DFT results

rhombohedral Pb2SeTe (R-3m, No. 166)
functional: GGA-PBEsol
density: 8.370 g/cm³
mean distance to the nearest neighbour: 3.101 Å
lattice constant a: 4.433 Å
lattice constant c: 21.71 Å
mean distance from the Pb site to its 6 nearest neighbours: 3.136 Å

monoclinic zirconium hydride (ZrH4) (C2/c, No. 15)
functional: rev-vdW-DF2
density: 0.326 g/cm³
mean distance to the nearest neighbour: 1.852 Å
lattice constant a: 15.17 Å
lattice constant b: 8.110 Å
lattice constant c: 16.75 Å
β of the conventional cell: 109.7 °

tetragonal Mg4SeTe3 (P4mm, No. 99)
functional: rev-vdW-DF2
density: 4.014 g/cm³
mean distance to the nearest neighbour: 2.770 Å
lattice constant a: 4.753 Å
lattice constant c: 10.23 Å
mean distance from the Mg site to its 8 nearest neighbours: 3.077 Å

CaZnBiF (P4/nmm)
functional: r2SCAN meta-GGA
density: 6.642 g/cm³
mean distance to the nearest neighbour: 2.595 Å
lattice constant a: 4.223 Å
lattice constant c: 9.346 Å
mean distance from the Zn site to its 8 nearest neighbours: 2.884 Å

hexagonal tungsten aluminum carbide (W3AlC2) (P6_3/mmc, No. 194)
functional: GGA-PBEsol
density: 13.54 g/cm³
mean distance to the nearest neighbour: 2.228 Å
lattice constant a: 3.033 Å
lattice constant c: 18.55 Å
mean distance from the W site to its first shell of neighbours: 2.136 Å

rhombohedral MgSiN2 (R3m, No. 160)
functional: PBE+D3(BJ)
density: 3.097 g/cm³
mean distance to the nearest neighbour: 1.782 Å
lattice constant a: 3.070 Å
lattice constant c: 15.84 Å
mean distance from the Mg site to its 4 nearest neighbours: 2.000 Å
observed: MgSiN2 (Pna21): density 3.12 g/cm³ (X-ray density, X-ray powder diffraction)

hcp Y
functional: GGA-PBEsol
density: 4.715 g/cm³
mean distance to the nearest neighbour: 3.483 Å
lattice constant a: 3.595 Å
lattice constant c: 5.593 Å
mean distance from the Y site to its 12 nearest neighbours: 3.539 Å
observed: density 4475 kg/m³ (hexagonal), a = 3.65, c = 5.73 Å (293 K)

rock-salt PbSe (Fm-3m), started as R3m
functional: r2SCAN+rVV10
density: 8.210 g/cm³
mean distance to the nearest neighbour: 3.070 Å
lattice constant a: 6.140 Å
shortest distance from Pb to another atom: 3.070 Å
observed: density 8.27 g/cm³ (theoretical (fully dense) density), a = 6.105 Å (120 K, diffraction)